Calculated properties

GGA-PBEsol predicts that Ba2TiTaO6 [P4/mmm] (+2.4% uniaxial strain along [001]) has a volume of 13.3 Å³ per atom.

GGA-PBEsol predicts that La2RuAlO6 [I4/m] has a volume of 11.4 Å³ per atom.

MACE-MPA-0+D3(BJ) (machine-learned potential) predicts that CdZnTe2 [P3m1] (+0.8% biaxial strain in the (0001) plane) has a volume of 32.1 Å³ per atom.

PET-OMat-S (machine-learned potential) predicts that Cs2PtC2 [P-3m1] (-0.75% biaxial strain in the (10-10) plane) has a volume of 29.8 Å³ per atom. When unstrained Cs2PtC2 (P-3m1) is measured, the volume is 28.71 Å³/atom (diffraction).

GGA-PBE predicts that SrTi2ZrO6 [R32] has a volume of 11.9 Å³ per atom.

r²SCAN gives BaCaZr2O6 [I-42m] a volume of 14.0 Å³ per atom.

r²SCAN+D4 gives CdZn3Se2Te2 [Pm] (at 1 GPa) a volume of 26.2 Å³ per atom.

MACE-MPA-0 (machine-learned potential) predicts that ScGaAlN3 [P3m1] has a volume of 9.9 Å³ per atom.

GGA-PBE gives Ga2Al3As4Sb [R3m] a volume of 24.8 Å³ per atom.

revPBE gives zirconium monosilicide [Cmmm] (started as Cmmm) a volume of 18.6 Å³ per atom. When ZrSi (Cmcm) is measured, the volume is 17.49 Å³/atom (diffraction).

PET-MAD-S 1.6 (machine-learned potential) gives SnSi2O6 [C222] (at 3 GPa) a volume of 15.6 Å³ per atom.

MACE-MPA-0 (machine-learned potential) predicts that rock-salt potassium bromide (at 1 GPa) has a volume of 35.4 Å³ per atom. In the lab, KBr (Fm-3m) at ambient pressure shows a volume of 35.94 Å³/atom (diffraction).

GGA-PBE gives Dy3Co2Si2 [Pbcm] a volume of 18.8 Å³ per atom.

MACE-MPA-0 (machine-learned potential) gives GeSc2Te4 [I-4m2] (+0.8% biaxial strain in the (001) plane) a volume of 30.0 Å³ per atom.

GGA-PBEsol predicts that Zn2InAl3O8 [R-3m] (at 4 GPa) has a volume of 10.1 Å³ per atom.

r²SCAN+rVV10 predicts that CrNbN2 [P-6m2] (spins ferromagnetic) has a volume of 9.6 Å³ per atom.

GGA-PBEsol gives NaCuTa2O6 [R3] (at 2 GPa) a volume of 11.2 Å³ per atom.

SevenNet-0 (machine-learned potential) predicts that ZrSnGe4Si2O16 [Cm] (-1.6% uniaxial strain along [001]) has a volume of 10.0 Å³ per atom.

SevenNet-0 (machine-learned potential) predicts that Sb2Si2O7 [Fd-3m] has a volume of 10.8 Å³ per atom.

LDA predicts that GaSbSe2Te [R3m] has a volume of 24.6 Å³ per atom.

GGA-PBE predicts that LaAlTa2Se8 [C2] has a volume of 26.8 Å³ per atom.

GGA-PBEsol gives LiInSn2O6 [Pmm2] (-1% biaxial strain in the (001) plane) a volume of 13.6 Å³ per atom.

GGA-PBEsol predicts that Ti2NbVSi4 [Pmmm] has a volume of 14.1 Å³ per atom.

GGA-PBEsol gives cubic perovskite barium zirconate (+1.2% uniaxial strain along [111]) a volume of 14.8 Å³ per atom. In the lab, unstrained BaZrO3 (Pm-3m) shows a volume of 14.73 Å³/atom (diffraction).

GGA-PBE gives ScTaMo4 [F-43m] a volume of 17.6 Å³ per atom.

PET-OMat-S (machine-learned potential) predicts that AgCuCl2 [P3m1] (-1.2% biaxial strain in the (0001) plane) has a volume of 22.7 Å³ per atom.

GGA-PBE predicts that scandium oxide [R3m] (-1.2% uniaxial strain along [11-20]) has a volume of 12.5 Å³ per atom. Measurements on unstrained Sc2O3 (Ia-3) find a volume of 11.96 Å³/atom (diffraction).

GGA-PBEsol predicts that TaNbCo4 [R-3m] (+3% biaxial strain in the (0001) plane) has a volume of 12.7 Å³ per atom.

GGA-PBE predicts that hafnium oxide [I41/amd] has a volume of 29.9 Å³ per atom. In the lab, HfO2 (P21/c) shows a volume of 11.53 Å³/atom (diffraction).

LDA predicts that rock-salt hafnium nitride has a volume of 11.1 Å³ per atom. Experiment gives HfN (Fm-3m) a volume of 11.53 Å³/atom (diffraction).

GGA-PBEsol predicts that Ba3B6Ge2O16 [P-1] (+2% biaxial strain in the (001) plane) has a volume of 12.2 Å³ per atom. In experiments on unstrained Ba3B6Ge2O16 (P-1), the volume is 11.74 Å³/atom (293 K, diffraction).

SevenNet-0 (machine-learned potential) predicts that SnSi5C6 [C2] (+0.8% biaxial strain in the (100) plane) has a volume of 11.5 Å³ per atom.